First-principles data

epsilon-NTi2 in P42/mnm, (001) facet, thickness t = 6.0 Å by r2SCAN meta-GGA -> surface energy 2.9 J/m²
Rb3TaO8 in I-42m by DFT-LDA -> volume 15 Å³ per atom; vs experiment: volume 16.76 Å³/atom (diffraction)
TaNbS2Se2, sheet by DFT (PBEsol) -> lattice constant a 3.379 Å, lattice constant b 5.845 Å, height between the outermost atoms 3.404 Å
WMoS4, Ga substituting for W in a sheet, 25% Ga by DFT (PBEsol) -> height between the outermost atoms 3.151 Å, mean distance from the doped site to its 6 nearest neighbours 2.466 Å, change in area per atom 2.711 %
rhombohedral AsIn2P in R3m, (11-20) facet, thickness t = 4.3 Å by DFT-LDA (remark: doubtful: it includes the strain energy of another functional's geometry) -> surface energy 0.6 J/m²
orthorhombic Ge7Si in Cmm2, neutral Si on the Ge site (site 2 of 4), -1% biaxial strain in the (110) plane, 32-atom supercell by DFT-LDA -> calculated gap between filled and empty levels 0.034 eV
orthorhombic As3Ga3InN in Pmm2 by DFT (PBE) -> volume 22 Å³ per atom
tetragonal CuHf2Pt in P4/mmm, (110) facet, thickness t = 9.4 Å by MACE-MPA-0 (machine-learned potential) -> surface energy 1.4 J/m²
tetragonal Al5As4P in I-4m2, (100) facet, thickness t = 8.0 Å by PET-MAD-S 1.6 (machine-learned potential) -> surface energy 0.9 J/m²
HfTiO4 in Pmn21, (100) surface, 3.9 Å film by DFT (PBE) -> electron affinity 3.2 eV
α-quartz O2Si in P3221, N substitutional on O, 5.56% N doping by DFT (PBEsol) (remark: doubtful) -> largest spin moment on one atom 0.536 μB
CrNbO4 in I-4m2, (100) surface, 7.7 Å film by DFT (PBEsol) -> largest spin moment on one atom 2.757 μB
Ge4SSe2Te in Pm, Sb substituting for Te, 1 in 4 by DFT-LDA -> calculated widest gap near the Fermi level 0.339 eV, calculated gap between filled and empty levels 0.000 eV
PbSb2O6-type SrSb2O6 in P-31m, (11-20) surface, 10.7 Å film by DFT (PBE) -> electron affinity 5.1 eV
orthorhombic Ge3Sn in Fmm2, neutral Sn on the Ge site (next to 2 Ge and 2 Sn), 32-atom host supercell, Sn-rich regime by PW91 (remark: doubtful: it includes the strain energy of another functional's geometry) -> formation energy 0.6 eV
rhombohedral LiNaNb2O6 in R3, neutral Na on the Li site, 40-atom cell, chemical potentials of the pure elements by DFT (PBEsol) -> formation energy 0.4 eV
BiSc3Se2Te4 in Pm by DFT (PBE) -> density 5.323 g/cm³, mean distance to the nearest neighbour 2.800 Å, lattice constant a 7.189 Å, lattice constant b 4.142 Å, lattice constant c 10.84 Å, β of the conventional cell 101.8 °
Ge3Si in P3m1, In substituting for Ge (site 5 of 6), 1 in 24 by SevenNet-l3i5 (machine-learned potential) -> substitution energy 0.6 eV
orthorhombic Cu3Ni in Pmmm by DFT (PBE) (remark: doubtful) -> density of states within about 0.2 eV of the Fermi level 0.509 states/eV per atom
trigonal CuS2Zn in P3m1, neutral Zn on the Cu site, +2% biaxial strain in the (0001) plane, 36-atom supercell by r2SCAN meta-GGA -> density of states within about 0.4 eV of the Fermi level 0.462 states/eV per atom
monoclinic N4Si2Zr in P21/m by PET-OMat-S (machine-learned potential) -> volume 13 Å³ per atom
monoclinic Al3O6Sc in Cm, neutral vacancy on the O sublattice (next to 2 Al and 1 Sc), 30-atom cell, chemical potentials of the pure elements by SCAN (remark: doubtful: it includes the strain energy of another functional's geometry) -> formation energy 6.9 eV
δ′-Al3Li in Pm-3m, (111) facet, thickness t = 20.9 Å by DFT (PBE) -> work function 3.9 eV
monoclinic PtSe4Sn in C2/c by DFT (PBE) (remark: doubtful) -> density of states within about 0.4 eV of the Fermi level 0.121 states/eV per atom
wurtzite ZnS in P63mc, (11-20) surface, 5.8 Å film by DFT (PBE) -> surface energy 0.4 J/m²
ST12 Ge by DFT (PBE) -> calculated band gap 0.5 eV
trigonal Mo2Se7TeW2 in P3m1, neutral Te interstitial, supercell size: 36 atoms by DFT-LDA -> calculated gap between filled and empty levels 0.186 eV
trigonal C2SiTa in P3m1, Sb substitutional on Ta (site 1 of 2), site fraction 1/8 by DFT (PBE) -> lattice constant a 3.215 Å, lattice constant c 11.11 Å, mean distance from the doped site to its 4 nearest neighbours 2.106 Å, change in volume per atom 0.432 %
Ni2PAs in C2/m, (010) surface, 5.2 Å film by PET-OMat-S (machine-learned potential) -> surface energy 1.0 J/m²
trigonal AsBrPt in P3m1 by PBE+D3(BJ) -> elastic constant C44 16.46 GPa
tetragonal CuI2O2Sr2 in I4/mmm, nanosheet, N = 2 layers by PBE+D3(BJ) (remark: doubtful) -> density of states within about 0.2 eV of the Fermi level 0.145 states/eV per atom
monoclinic Al2Ga2O8Si in Cm, Zn substitutional on Al (6-fold site), site fraction 1/4 by PBEsol+D3(BJ) -> largest spin moment on one atom 0.195 μB